K2PtC6N6 (P-31m): calculated and measured properties

### Lattice constant c
| source | value | notes |
|---|---|---|
| HSE06 hybrid DFT | 6.762 Å | calculated |
| DFT (PBEsol) | 6.74 Å | calculated |
| experiment | 6.661 Å | 296 K, diffraction |

### Volume
| source | value | notes |
|---|---|---|
| r2SCAN meta-GGA | 21.26 Å³/atom | calculated |
| DFT (PBEsol) | 21.2 Å³/atom | calculated |
| r2SCAN+rVV10 | 20.72 Å³/atom | calculated |
| experiment | 21.02 Å³/atom | 296 K, diffraction |

### Lattice constant a
| source | value | notes |
|---|---|---|
| HSE06 hybrid DFT | 7.455 Å | calculated |
| DFT (PBEsol) | 7.381 Å | calculated |
| experiment | 7.393 Å | 296 K, diffraction |